Computed values

When CsRbBi2O4 in C2 is calculated with DFT (r2SCAN), the volume is 23.1 Å³ per atom.

We ran r2SCAN+rVV10 on LaIn2AlS6 in C2/c, #15 and found that its volume is 24.9 Å³ per atom.

We ran DFT (r2SCAN) on Ba3Cu4Si2 in C2/m and found that its volume is 24.2 Å³ per atom.

In experiments on Rb2C6O4Br2·2H2O (P21/c), the volume is 14.44 Å³/atom (293 K, diffraction). We ran r2SCAN+rVV10 on Rb2C6O4Br2·2H2O in P21/c and found that its volume is 13.7 Å³ per atom.

When Sr8AsP5 in I-4, #82 is calculated with r2SCAN+rVV10, the volume is 28.2 Å³ per atom.

We ran DFT (r2SCAN) on Ta3W2Mo4 in P-3m1, #164 and found that its volume is 16.3 Å³ per atom.

When Sr3Ag2In7 in R-3m is calculated with DFT (r2SCAN), the volume is 26.8 Å³ per atom.

When Co3Ir in Imm2, #44 is calculated with DFT (r2SCAN), the volume is 11.8 Å³ per atom.

When Cs3LiBr4 in Pnma is calculated with r2SCAN+rVV10, the volume is 37.7 Å³ per atom.

When BaScB12 in Fm-3m, #225 is calculated with DFT (r2SCAN), the volume is 10.3 Å³ per atom.

We ran DFT (r2SCAN) on PbMgCd2F8 in P2/m, #10 and found that its volume is 14.9 Å³ per atom.

We ran DFT (r2SCAN) on Hf3Ni2Zn9 in Immm and found that its volume is 14.9 Å³ per atom.

When La3Zn2In3 in Immm, #71 is calculated with DFT (r2SCAN), the volume is 26.3 Å³ per atom.

We ran DFT (r2SCAN) on Pt2Ag in P-3m1, #164 and found that its volume is 15.8 Å³ per atom.

We ran DFT (r2SCAN) on La2Pt4In3 in Cmce, #64 and found that its volume is 21.6 Å³ per atom.

We ran DFT (r2SCAN) on Th2CoAu in P2_1/m, #11 and found that its volume is 23.8 Å³ per atom.